When spinel Co3O4 (+4.5% biaxial strain in the (001) plane) is calculated with CHGNet 0.3.0 (machine-learned potential), the volume per atom is 10 Å3/atom. As measured, unstrained Co3O4 (Fd-3m) has a volume of 9.37 Å³/atom (diffraction).
We ran PET-MAD-S 1.6 (machine-learned potential) on CsCl-type CuZr (+2% biaxial strain in the (111) plane) and found that its volume per atom is 18 Å3/atom.